Computed values

Compound & Space group & System & Method & Result & experimental value \\
\hline
PtRh2Te2 & Cmcm & (001)-oriented surface & PET-MAD, on a structure that it relaxed and DFT didn't & ΔE_ads of O* (MLFF energy, MLFF-optimised geometry) 1.79 eV; MLIP adsorption energy of OH (MLIP-relaxed structure) 0.69 eV; oxygen adsorption energy minus OH adsorption energy, relaxed and evaluated with a machine-learning interatomic potential 1.09 eV & - \\
MOF-74(Zn) with 1 out of 6 Zn atoms replaced by Mg and H on the aromatic rings & - & - & PBE-D3 & Eb(PH3) 66.0 kJ mol⁻¹; Eb(CO2) 41.6 kJ mol⁻¹; Di 11.6 Å; limiting pore aperture 11 Å & - \\
Heusler Co2FeGe & Fm-3m & - & r2SCAN & net magnetic moment μ 1.5 μB per atom & saturation moment per atom 1.435 μB (full-Heusler) \\
Au3VTe4 & P-43m & compare: mixture & BEEF-vdW against the same mixture & reaction energy for formation from competing phases with the BEEF-vdW functional 28 meV/atom & - \\